[PBEsol] Ca-Mg-Ga-Sn compound CaMg5GaSn (#15): minimum optical phonon frequency ω_min at the Γ point (imaginary modes negative) = 65.74 1/cm
[r²SCAN+D3(BJ)] C12H12S4 (#14), P = 4 GPa: minimum optical phonon frequency ω_min at the Γ point (imaginary modes negative) = 32.67 1/cm
[HSE06] lanthanum tantalum sulfide La3TaS7 (#63), +1% (001) biaxial strain: longest center-to-vertex distance in the S coordination polyhedron = 2.898 Å, out-of-plane strain normal to (001) = -0.563 %
[LDA] W-Mo-Pd compound WMoPd4 (#123): mean atomic volume = 14 Å³ per atom
[PBEsol] Ir-Cu-Al compound Ir2CuAl4 (#166), +1.5% (0001) biaxial strain: mean atomic volume = 15 Å³ per atom
[HSE06] cesium potassium calcium antimonide CsKCa2Sb2 (#99): calculated bandgap energy = 2.1 eV
[PET-OMAD-S (machine-learned potential)] aluminum gold oxide AlAu3O6 (#12), ε_[010] = -1%, uniaxial: mean atomic volume = 12 Å³ per atom
[PBEsol] Na3Ba3As2Bi (P-62m), at 3 GPa: mean atomic volume = 29 Å³ per atom
[r²SCAN+rVV10] orthorhombic benzene (C6H6), +2.25% (010) biaxial strain: calculated bandgap energy = 4.6 eV [lab value: unstrained C6H6 (Pbca): optical gap = 4.7 eV (lowest singlet exciton)]
[PBEsol] calcium tin selenide CaSn2Se3 (#164): single-crystal elastic constant C33 = 82.61 GPa, single-crystal elastic constant C44 = 46.43 GPa, median energy of optical transitions = 2.851 eV, ν_H = 0.264, aggregate compressional wave velocity V_P = 4.201 km s⁻¹, polycrystalline shear wave velocity = 2.378 km s⁻¹
[MACE-MPA-0 (machine-learned potential)] YPtPdIn (P63mc): minimum optical phonon frequency ω_min at the Γ point (imaginary modes negative) = 49.82 1/cm
[PET-OMat-S (machine-learned potential)] SnAg3Au3In5 (P3m1): mean atomic volume = 24 Å³ per atom
[r2SCAN] osmium gallium oxide OsGaO4 (#14), +1% (100) biaxial strain: longest center-to-vertex distance in the Os coordination polyhedron = 1.995 Å, out-of-plane strain normal to (100) = -0.758 %
[LDA] MgCoNi2B (P4/mmm): Voigt–Reuss–Hill shear modulus = 90.45 GPa, Young's modulus E in the Hill approximation = 234.1 GPa, single-crystal elastic constant C11 = 404.5 GPa, single-crystal elastic constant C12 = 73.33 GPa, single-crystal elastic constant C13 = 81.29 GPa, single-crystal elastic constant C33 = 426.8 GPa
[evGW0@r²SCAN] C2H8N2 (#14), P = 2 GPa: calculated bandgap energy = 7.5 eV
[r2SCAN] MgZn4Se4Te (Imm2), -3.6% biaxial strain in the (001) plane: elastic strain energy = 15.86 meV atom⁻¹, mean biaxial stress (tension positive) = -2.988 GPa
[r2SCAN] Ba3FeSn2O9 (P-3m1): calculated bandgap energy = 0.0 eV
[r2SCAN] La6Zn4CdSi (Cmmm): mean atomic volume = 27 Å³ per atom
[r2SCAN] manganese gallium vanadium selenide Mn3GaVSe8 (#160), -1% (0001) biaxial strain (remark: doubtful): net magnetization = 0.5 μB per atom
[LDA] barium strontium sulfide BaSr3S4 (#123) (remark: doubtful: it includes the strain energy of another functional's geometry): ΔE_f = -2.3 eV per atom
[BLYP] La-Ir-Zn compound LaIr2Zn2 (#139): mean atomic volume = 19 Å³ per atom
[r2SCAN] SnGeO3 (#63) (remark: doubtful): harmonic mean of the directional hole effective masses = 0.556 mₑ
[HSE06] Y-Ni-Pb compound Y3Ni4Pb4 (#71), same cell size and shape as Y3Ni4Ge4: calculated bandgap energy = 0.0 eV
[r2SCAN] Y-Hf-Pt compound YHfPt6 (#65), P4/mmm atomic arrangement: a-axis lattice constant = 5.721 Å, b lattice parameter = 5.723 Å, lattice parameter c = 8.115 Å, volumetric mass density = 17.97 g cm⁻³, mean nearest-neighbor separation = 2.821 Å
[PET-OMAD-S (machine-learned potential)] Lu3CP (Cmcm): bulk modulus = 91 GPa
[SevenNet-0 (machine-learned potential)] magnesium cadmium tin oxide Mg2CdSnO4 (#44): minimum optical phonon frequency ω_min at the Γ point (imaginary modes negative) = 75.40 1/cm
[SevenNet-0 (machine-learned potential)] V-Ir-Zn-Cu compound V4Ir4Zn3Cu (#107): ΔE_f = -0.4 eV per atom
[GFN1-xTB (tight binding)] B4P3As (I-42m), -1% uniaxial strain along [001]: elastic strain energy = 0.964 meV atom⁻¹, uniaxial stress (+ tensile, − compressive) = -2.506 GPa
[HSE06+D3(BJ)] Zr3SSe3Te2 (#156), -1.2% (0001) biaxial strain: calculated bandgap energy = 0.0 eV
[PBEsol] SiO2 (#230), +0.75% (111) biaxial strain: static dielectric constant = 4 [lab value: unstrained SiO2 (amorphous, vitreous silica): static permittivity = 3.8 (293 K)]
[M06-SX] AuPTe (#8): DOS within ~0.2 eV of E_F = 0.185 states/eV per atom, mean Fermi velocity ⟨v_F⟩ = 8.213 10⁵ m/s
[SCAN] Pb2CaNSb (P4/mmm): DOS within ~0.2 eV of E_F = 0.386 states/eV per atom